First-principles data

rock-salt ZnO (space group Fm-3m) | PBEsol | volume 9.7 Å3/atom [lab value: ZnO (P63mc): volume 11.90 Å³/atom (293 K, diffraction)]
Al₂GaP₃ (space group #36) | r2SCAN | mixing enthalpy with respect to P63mc GaP and P63mc AlP 3.070 meV/atom
cotunnite (PbCl₂), (100)-oriented surface, 15.1 Å film | PET-MAD-S 1.6 (machine-learned potential) | γ_surf 0.45 J/m2
TiVSi₂(100) slab (space group #71), 3.4 Å film | PBEsol | D(E) averaged from about 0.2 eV below to about 0.2 eV above EF 0.970 states/eV per atom
ordered Mg₀.₇₅Zn₀.₂₅O (space group #221), Ga dopant on a Mg site, 1 in 12 | r2SCAN+D3(BJ) (remark: doubtful: it includes the strain energy of another functional's geometry) | substitution energy 5.00 eV
RuPt₄ (space group #139), neutral Pt vacancy (next to 8 Pt and 4 Ru), 25-atom cell, Pt-rich | PW91 (remark: doubtful: it includes the strain energy of another functional's geometry) | formation enthalpy 1.61 eV
ordered PtS₀.₂₅Se₀.₇₅Te (space group #156) | r2SCAN | D(E) averaged from about 0.4 eV below to about 0.4 eV above EF 0.315 states/eV per atom
D019 MoRh3 (space group P63/mmc), neutral Rh vacancy, 24-atom cell, Mo-rich | PW91 (remark: doubtful: it includes the strain energy of another functional's geometry) | formation enthalpy 1.87 eV